α-ZrSi (Pnma)
functional: PBE
lattice constant a: 7.018 Å
lattice constant b: 3.804 Å
lattice constant c: 5.322 Å
density: 5.577 g/cm³
mean distance to the nearest neighbour: 2.610 Å
shortest distance from Si to its first shell of neighbours: 2.477 Å
expt.: a = 6.993, b = 3.784, c = 5.3 Å (powder, Debye-Scherrer XRD, on the paper's own axes), density = 5.66 g/cm³ (FeB type)